First-principles data

Within BEEF-vdW, a neutral missing In atom (VIn) (site 1 of 2) in triclinic In2Ga3P4Sb (P1) (30-atom host supercell) is found to have a largest spin moment on one atom of 0.326 μB.
Within HSE, the (101) surface of Sr5CaZn4 (P4/mmm) (11.3 Å film) is found to have a density of states within about 0.2 eV of the Fermi level of 0.729 states/eV per atom.
Se substituting for S (site 3 of 4) in Ca2GeS4 (P21) (1 in 16) was studied in evGW@r2SCAN, where its calculated widest gap near the Fermi level equals 4.473 eV and its calculated gap between filled and empty levels equals 4.473 eV.
Within MACE-MPA-0 (machine-learned potential), a neutral missing Ir atom (VIr) in cubic IrRhCuSi (F-43m) (32-atom simulation cell, with respect to the elemental phases) is found to have a formation energy of 0.63 eV.
tetragonal Ni7GaAs2 (I4/mmm) was studied in GGA-PBEsol, where its density of states within about 0.2 eV of the Fermi level equals 0.465 states/eV per atom, its shear modulus (Hill average) equals 66.71 GPa, its Young's modulus (Hill average) equals 178.8 GPa, its elastic constant C11 equals 243.5 GPa, its elastic constant C12 equals 147.9 GPa and its elastic constant C13 equals 167.2 GPa.
The (0001) surface of V4Mo (R-3m) (17.4 Å film) was studied in LDA, where its density of states within about 0.2 eV of the Fermi level equals 1.515 states/eV per atom.
Within r2SCAN+rVV10, a sheet of SnS2 (R-3m) (3 layers) is found to have a calculated band gap of 1.83 eV. Measurements on SnS2 (P-3m1) find a band gap of 2.27 eV (monolayer).
A neutral Sn vacancy (site 1 of 3) in Sn5TeSe5 (P-1) (33-atom cell) was studied in HSEsol, where its density of states within about 0.4 eV of the Fermi level equals 0.365 states/eV per atom.
Within r²SCAN, oP10-FeB4 is found to have a density of states within about 0.4 eV of the Fermi level of 0.332 states/eV per atom, a shear modulus (Hill average) of 208.0 GPa, a Young's modulus (Hill average) of 501.5 GPa, a Poisson's ratio (Hill average) of 0.206, a longitudinal speed of sound in a polycrystal of 11.01 km/s and a transverse speed of sound in a polycrystal of 6.700 km/s.
Within MACE-MPA-0 (machine-learned potential), monoclinic K3HSe2O8 (C2/m) is found to have a volume of 16.9 Å³ per atom. As measured, K3HSe2O8 (C2/c) has a volume of 15.53 Å³/atom (diffraction).
A neutral Ga vacancy in TiRhPdGa (I-4m2) (32-atom cell, from the pure elements) was studied in GGA-PBEsol, where its formation energy equals 2.36 eV.
Within GGA-PBEsol, an ultrathin sheet of rhombohedral Hf3SSe2Te3 (R3) (1-layer slab) is found to have a density of states within about 0.2 eV of the Fermi level of 0.246 states/eV per atom.
trigonal TaNbSi3C5 (P3m1) was studied in PBEsol+DMFT, where its largest lasting moment of a d shell in the paramagnet equals 0.098 μB and its largest instantaneous moment of a d shell equals 1.628 μB.
Se substituting for Br in Y2O2BrI (P4mm) (1 in 4) was studied in SCAN+rVV10 (remark: doubtful: it includes the strain energy of another functional's geometry), where its substitution energy equals 2.55 eV.
Within HSE, the (100) tetragonal ScFeC2 surface (P4/nmm) (d_slab = 6.6 Å) is found to have a magnetic moment of 0.62 μB per atom.
Within PBEsol+DMFT, Mg replacing Mn (Mg_Mn) in cubic VMnFeGa (F-43m) (1 of 8 replaced) is found to have a largest lasting moment of a d shell in the paramagnet of 1.233 μB and a largest instantaneous moment of a d shell of 2.231 μB.